Computed values

At the RPBE level, tetragonal In (space group I4/mmm) shows a density of states within about 0.2 eV of the Fermi level of 0.487 states/eV per atom, a mean Fermi velocity of 14.05 10⁵ m/s, an elastic constant C11 of 27.02 GPa, an elastic constant C12 of 26.96 GPa, an elastic constant C13 of 28.58 GPa and an elastic constant C33 of 34.16 GPa. When In (I4/mmm) is measured, the C11 is 44.5 GPa (single crystal, 293 K), the C12 is 39.5 GPa (single crystal, 293 K), the C13 is 40.5 GPa (single crystal, 293 K) and the C33 is 44.4 GPa (single crystal, 293 K).

According to DFT-PBEsol, alpha-Ti (-2.4% biaxial strain parallel to (0001)) has a density of states within about 0.2 eV of the Fermi level of 1.063 states/eV per atom, a mean Fermi velocity of 2.551 10⁵ m/s, a Drude plasma energy (mean over directions) of 3.806 eV, a Drude plasma energy (in the basal plane) of 3.651 eV, a Drude plasma energy (along c) of 4.099 eV and a resistivity times mean free path, ρλ (mean over directions) of 11.79 10⁻¹⁶ Ω m². Experimentally, unstrained Ti (P63/mmc) has a plasma energy of 2.52 eV (Drude fit by eye to infrared optical constants).

According to DFT (LDA), tetragonal YC2 (space group I4/mmm) (+2.25% shear strain between [001] and [100]) has a density of states within about 0.2 eV of the Fermi level of 0.245 states/eV per atom, a mean Fermi velocity of 9.751 10⁵ m/s, an energy relative to the unstrained cell of -0.022 meV/atom and a shear stress of 0.009 GPa.

According to DFT-PBEsol, AuPd2In (space group P-3m1) (remark: doubtful) has a density of states within about 0.2 eV of the Fermi level of 0.431 states/eV per atom and a mean Fermi velocity of 6.520 10⁵ m/s.

According to DFT-PBEsol, hexagonal Pb<sub>2</sub>Cr (space group P6<sub>2</sub>22) has a density of states within about 0.2 eV of the Fermi level of 0.623 states/eV per atom, a spin polarisation near the Fermi level of -3.16 % and a largest spin moment on one atom of 3.787 μB.

At the optB86b-vdW level, FeSi-type AlPd shows a density of states within about 0.2 eV of the Fermi level of 0.246 states/eV per atom.

According to r2SCAN+SOC, tetragonal IrRuWTi (space group P4mm) (lattice fixed to that of TiWRuCu) has a density of states within about 0.2 eV of the Fermi level of 1.003 states/eV per atom and a mean Fermi velocity of 2.681 10⁵ m/s.

According to DFT-r2SCAN, trigonal InAg<sub>2</sub>Au (space group P3m1) has a density of states within about 0.2 eV of the Fermi level of 0.220 states/eV per atom, a mean Fermi velocity of 11.53 10⁵ m/s, a Drude plasma energy (mean over directions) of 6.928 eV, a Drude plasma energy (in the basal plane) of 6.656 eV, a Drude plasma energy (along c) of 7.442 eV and a resistivity times mean free path, ρλ (mean over directions) of 13.00 10⁻¹⁶ Ω m².

At the DFT-r2SCAN level, InPd (space group Pm-3m) shows a density of states within about 0.2 eV of the Fermi level of 0.314 states/eV per atom, a mean Fermi velocity of 11.54 10⁵ m/s, a Drude plasma energy (mean over directions) of 7.994 eV and a resistivity times mean free path, ρλ (mean over directions) of 9.101 10⁻¹⁶ Ω m².

At the DFT-PBE level, body-centered cubic Ta (pressurized to 8 GPa) shows a density of states within about 0.2 eV of the Fermi level of 1.299 states/eV per atom and a mean Fermi velocity of 6.125 10⁵ m/s.

According to revPBE, trigonal TaTiCN (space group P3m1) has a density of states within about 0.2 eV of the Fermi level of 0.283 states/eV per atom and a mean Fermi velocity of 4.073 10⁵ m/s.

According to PW91, LaAlSi (space group P-6m2) (remark: doubtful) has a density of states within about 0.2 eV of the Fermi level of 0.220 states/eV per atom.

According to DFT-r2SCAN, trigonal VTaSi (space group P3m1) has a density of states within about 0.2 eV of the Fermi level of 0.504 states/eV per atom, a Drude plasma energy (mean over directions) of 4.244 eV, a Drude plasma energy (in the basal plane) of 4.392 eV, a Drude plasma energy (along c) of 3.931 eV, a resistivity times mean free path, ρλ (mean over directions) of 14.76 10⁻¹⁶ Ω m² and a resistivity times mean free path, ρλ (in the basal plane) of 13.61 10⁻¹⁶ Ω m².

At the DFT-PBEsol level, C15 Pt<sub>2</sub>Y (lattice fixed to that of YIr<sub>2</sub>) shows a density of states within about 0.2 eV of the Fermi level of 0.525 states/eV per atom, a Drude plasma energy (mean over directions) of 3.769 eV and a resistivity times mean free path, ρλ (mean over directions) of 16.90 10⁻¹⁶ Ω m².

According to PW91, tetragonal GaRuLa (space group P4/nmm) (lattice fixed to that of LaRuSi) has a density of states within about 0.2 eV of the Fermi level of 0.860 states/eV per atom.

According to PW91, tetragonal GaCo<sub>2</sub>Nb (space group P4/mmm) has a density of states within about 0.2 eV of the Fermi level of 0.709 states/eV per atom and a mean Fermi velocity of 3.923 10⁵ m/s.

At the PBE+D3 level, CrB-type CaSi (space group Cmcm) (+1.6% biaxial strain parallel to (001)) shows a density of states within about 0.2 eV of the Fermi level of 0.434 states/eV per atom, a mean Fermi velocity of 4.005 10⁵ m/s, an energy relative to the unstrained cell of 4.455 meV/atom and a mean in-plane stress, positive in tension of 1.846 GPa.

According to DFT-PBE, D022 Al<sub>3</sub>Ti (under uniaxial strain of -2% in the [110] direction) has a density of states within about 0.2 eV of the Fermi level of 0.419 states/eV per atom, a mean Fermi velocity of 4.765 10⁵ m/s, an energy relative to the unstrained cell of 5.756 meV/atom and a uniaxial stress, positive in tension of -5.597 GPa.

According to WC, tetragonal Ru<sub>2</sub>LaSi<sub>2</sub> (space group I4/mmm) has a density of states within about 0.2 eV of the Fermi level of 0.435 states/eV per atom.

At the DFT-r2SCAN level, orthorhombic Ta<sub>2</sub>CSi (space group Pmm2) shows a density of states within about 0.2 eV of the Fermi level of 0.521 states/eV per atom, a mean Fermi velocity of 3.385 10⁵ m/s, a Drude plasma energy (mean over directions) of 3.880 eV and a resistivity times mean free path, ρλ (mean over directions) of 14.24 10⁻¹⁶ Ω m².

According to DFT-r2SCAN, Nb2VCN2 (space group I4mm) has a density of states within about 0.2 eV of the Fermi level of 0.683 states/eV per atom, a Drude plasma energy (mean over directions) of 6.793 eV, a Drude plasma energy (in the basal plane) of 7.519 eV, a Drude plasma energy (along c) of 5.034 eV, a resistivity times mean free path, ρλ (mean over directions) of 5.761 10⁻¹⁶ Ω m² and a resistivity times mean free path, ρλ (in the basal plane) of 4.833 10⁻¹⁶ Ω m².

According to DFT-r2SCAN, B2 RuGa (space group Pm-3m) has a density of states within about 0.2 eV of the Fermi level of 0.835 states/eV per atom, a mean Fermi velocity of 5.086 10⁵ m/s, a shear modulus (Hill average) of 104.6 GPa, a Young's modulus (Hill average) of 272.0 GPa, an elastic constant C11 of 335.0 GPa and an elastic constant C12 of 172.3 GPa.

According to DFT-PBEsol, TiMoN2 (space group P-6m2) has a density of states within about 0.2 eV of the Fermi level of 0.347 states/eV per atom, a mean Fermi velocity of 2.078 10⁵ m/s, a shear modulus (Hill average) of 227.5 GPa, a Young's modulus (Hill average) of 555.4 GPa, an elastic constant C11 of 614.4 GPa and an elastic constant C12 of 204.5 GPa.

At the DFT-PBEsol level, B2 YRh shows a density of states within about 0.2 eV of the Fermi level of 0.525 states/eV per atom, a mean Fermi velocity of 4.881 10⁵ m/s, a shear modulus (Hill average) of 37.92 GPa, a Young's modulus (Hill average) of 103.0 GPa, an elastic constant C11 of 166.7 GPa and an elastic constant C12 of 98.80 GPa.

At the DFT-r2SCAN level, cubic CuW<sub>3</sub> (space group Pm-3m) shows a density of states within about 0.2 eV of the Fermi level of 0.483 states/eV per atom, a mean Fermi velocity of 6.729 10⁵ m/s, a Drude plasma energy (mean over directions) of 6.518 eV and a resistivity times mean free path, ρλ (mean over directions) of 8.618 10⁻¹⁶ Ω m².

According to DFT (LDA), PdS (space group P63/mmc) has a density of states within about 0.2 eV of the Fermi level of 0.466 states/eV per atom and a mean Fermi velocity of 4.354 10⁵ m/s.

At the WC level, C54 TiSi2 (space group Fddd) shows a density of states within about 0.2 eV of the Fermi level of 0.368 states/eV per atom.

According to DFT-r2SCAN, trigonal Sc<sub>2</sub>MgC<sub>2</sub> (space group P-3m1) has a density of states within about 0.2 eV of the Fermi level of 0.045 states/eV per atom.

At the DFT-PBE level, hexagonal AuLaGe (space group P6<sub>3</sub>mc) (-0.75% biaxial strain parallel to (0001)) (remark: doubtful) shows a density of states within about 0.2 eV of the Fermi level of 0.177 states/eV per atom.

According to DFT-PBE, body-centered cubic Li (-0.75% biaxial strain parallel to (111)) has a density of states within about 0.2 eV of the Fermi level of 0.479 states/eV per atom, a mean Fermi velocity of 8.380 10⁵ m/s, a Drude plasma energy (mean over directions) of 6.746 eV, a Drude plasma energy (in the basal plane) of 6.761 eV, a Drude plasma energy (along c) of 6.716 eV and a resistivity times mean free path, ρλ (mean over directions) of 9.354 10⁻¹⁶ Ω m². When unstrained Li (Im-3m) is measured, the plasma energy is 6.4 eV (Drude fit to optical data).

According to r2SCAN+D3(BJ)-ATM, TaAlN2 (space group P3m1) has a density of states within about 0.2 eV of the Fermi level of 0.481 states/eV per atom, a mean Fermi velocity of 3.047 10⁵ m/s, a Drude plasma energy (mean over directions) of 3.506 eV, a Drude plasma energy (in the basal plane) of 3.369 eV, a Drude plasma energy (along c) of 3.767 eV and a resistivity times mean free path, ρλ (mean over directions) of 13.95 10⁻¹⁶ Ω m².

At the DFT-r2SCAN level, tetragonal Ni<sub>2</sub>BaAs<sub>2</sub> (space group I4/mmm) shows a density of states within about 0.2 eV of the Fermi level of 0.707 states/eV per atom.